Computed values

GGA-PBE predicts that RhCu [Pmma] (-2.4% uniaxial strain along [010]) has a volume of 13 Å³ per atom.
PW91 predicts that HfPd5 [F-43m] has a density of states within about 0.2 eV of the Fermi level of 0.709 states/eV per atom.
PET-MAD-S 1.6 (machine-learned potential) predicts that Au2CuSn3 [P63/mmc] (-1.5% biaxial strain in the (0001) plane) has a volume of 21 Å³ per atom.
GGA-PBE gives Na2Bi2S3Se [Imm2] a longest distance from S to its first shell of neighbours of 3.176 Å.
GFN1-xTB (tight binding) predicts that WSSe [P-6m2] has a bulk modulus of 59 GPa.
GGA-PBEsol predicts that TaTi2Co6 [C222] has a formation energy of -0.2 eV per atom.
LDA gives CrI2 [P2_1] (-3% uniaxial strain along [100]) a largest spin moment on one atom of 3.593 μB. In the lab, unstrained CrI2 (Cmc21) shows an ordered moment of 2.95 μB (for Cr, 8 K, time-of-flight neutron powder diffraction).
GGA-PBEsol predicts that InAlTe3 [R-3] has a density of 6.017 g/cm³, a mean distance to the nearest neighbour of 2.788 Å, a lattice constant a of 7.177 Å, a lattice constant c of 19.47 Å and a mean distance from the Te site to its 4 nearest neighbours of 2.881 Å.
PBE+rVV10L gives Fe2IrNi5 [I4/mmm] a magnetic moment of 1.2 μB per atom.
GGA-PBE gives ordered Ta0.5Nb0.5P [C2/m] a mean distance from the P site to its 6 nearest neighbours of 2.586 Å.
HSE06 predicts that Ge6SSe3Te2 [C2/m] has a computed smallest direct gap of 0.251 eV.
LDA gives a sheet of AuC12 a work function of 4.9 eV.
PW91 predicts that TiRh2CuAl8 [Cmmm] has a density of states within about 0.4 eV of the Fermi level of 0.386 states/eV per atom.
revPBE gives ordered Ge0.5Si0.5O2 [Cmmm] (+2% biaxial strain in the (100) plane, other dimensions held) a computed band gap of 2.5 eV.
GGA-PBE predicts that AuTe2I [Pmma] (-2.4% biaxial strain in the (001) plane) (remark: doubtful) has a density of states within about 0.2 eV of the Fermi level of 0.133 states/eV per atom.
WC predicts that W3GeSi5 [Imm2] (-1.6% biaxial strain in the (001) plane) has a density of states within about 0.2 eV of the Fermi level of 0.119 states/eV per atom.